According to PBE, a sheet of MoWS4 (strained +2% along both in-plane axes) has a conduction band minimum below the vacuum level of 4.4 eV.
According to PBEsol, Zn2MgO3 (Cc, no. 9) (ε_[001] = -3%, uniaxial) has an electron band mass of 0.24 m₀.
When CsPbBr1.5Cl1.5 (alloy, Pnma) is measured, the band gap is 2.6 eV (diffuse reflectance). According to HSE06@PBE, Pb2Cs2Cl3Br3 (P-4m2, no. 115) has a computed direct gap Eg,dir of 2.617 eV.
At the r²SCAN+rVV10 level, cubic GeTiO3 shows a mean atomic volume of 11 Å³/atom.